BEEF-vdW run on Ir4Pt6Ni2CuAu3 [P1], at 6 GPa finished: density of electronic states g(E) within roughly 0.4 eV on either side of the Fermi level = 1.204 states/eV per atom
OFR2 run on Ti3Fe3CN5 [P3m1], on the lattice of Ti3Al3CN5 finished: density of electronic states g(E) within roughly 0.4 eV on either side of the Fermi level = 0.595 states/eV per atom, near-E_F spin polarization = -45.17 %, largest single-site spin moment (m_max) = 3.365 μB
r2SCAN+rVV10 run on WMoRuCo5 [C2], -1.6% uniaxial strain along [010] finished: density of electronic states g(E) within roughly 0.4 eV on either side of the Fermi level = 0.838 states/eV per atom
DFT (r2SCAN) run on GeFe2O4 [Fd-3m], -3% biaxial strain in the (111) plane finished: density of electronic states g(E) within roughly 0.4 eV on either side of the Fermi level = 0.291 states/eV per atom, near-E_F spin polarization = -99.09 %, largest single-site spin moment (m_max) = 3.691 μB, E_strain = 5.872 meV/atom, direction-averaged in-plane stress σ_ip (positive for tension) = -5.404 GPa [experiment: unstrained GeFe2O4 (Fd-3m): ordered moment 4.05 μB (for Fe, 1.8 K, neutron powder diffraction)]
DFT (r2SCAN) run on Ta5Nb3Mn4In4 [I4mm], at 2.5 GPa finished: density of electronic states g(E) within roughly 0.4 eV on either side of the Fermi level = 0.633 states/eV per atom
DFT (r2SCAN) run on Al2Ga2N2PAs [Pm] finished: density of electronic states g(E) within roughly 0.4 eV on either side of the Fermi level = 0.074 states/eV per atom, energy relative to the Cm ordering = -0.405 meV/atom
v2-sregTM run on VFeCoGa [P4_222] finished: density of electronic states g(E) within roughly 0.4 eV on either side of the Fermi level = 0.531 states/eV per atom, near-E_F spin polarization = 57.55 %, largest single-site spin moment (m_max) = 1.023 μB
DFT (r2SCAN) run on Ag12CuIn3 [P4/mmm], +1.2% uniaxial strain along [110] finished: density of electronic states g(E) within roughly 0.4 eV on either side of the Fermi level = 0.287 states/eV per atom, uniaxial stress (tension positive) = 1.103 GPa